How well do first-principles methods describe SrSn2As2 (R-3m)?

Volume: calculated: optB88-vdW 29.81 Å³/atom; vdW-DF-cx 27.33 Å³/atom; HSE06 hybrid DFT 27.96 Å³/atom; PET-MAD-S 1.6 (machine-learned potential) 28.17 Å³/atom; r2SCAN meta-GGA 28.04 Å³/atom; MACE-MPA-0 (machine-learned potential) 28.43 Å³/atom; r²SCAN+rVV10 27.51 Å³/atom; DFT (PBE) 28.75 Å³/atom; revPBE+D3(BJ) 26.78 Å³/atom; DFT (PBEsol) 27.12 Å³/atom; rev-vdW-DF2 28.08 Å³/atom | lab: 27.27 Å³/atom (diffraction)
Lattice constant c: calculated: r2SCAN meta-GGA 26.97 Å; DFT (PBEsol) 26.39 Å | lab: 26.728 Å (quoted from the structure determination of Asbrand et al.); 26.726 Å (diffraction); 26.715 Å (295 K, powder X-ray diffraction)
Lattice constant a: calculated: DFT (PBEsol) 4.217 Å; r2SCAN meta-GGA 4.242 Å | lab: 4.201 Å (295 K, powder X-ray diffraction); 4.204 Å (quoted from the structure determination of Asbrand et al.)